Calculated properties

Formula; Symmetry; Case; Method; Volume [Å3/atom]; expt.
ordered Ga0.8Al0.2Sb; #82; -; PBE+D3; 29.8; -
ordered Mg0.75Zn0.25O; #166; -; WC; 9.6; -
Ti3TaSi4; #47; -; DFT-LDA; 14.2; -
ZrSiO4; #14; -; r2SCAN meta-GGA; 10.0; ZrSiO4 (I41/amd): volume = 10.90 Å³/atom (diffraction)
ordered Ga0.5Al0.5BN2; #187; -; rev-vdW-DF2; 11.7; -
GaBi2ScO6; #148; ε_biax = -2% in the (0001) plane; MACE-MPA-0 (machine-learned potential); 13.0; -
Pb6SiC3; R3m; -; vdW-DF2; 26.3; -
TiZrHfSe6; #156; -; rev-vdW-DF2; 23.8; -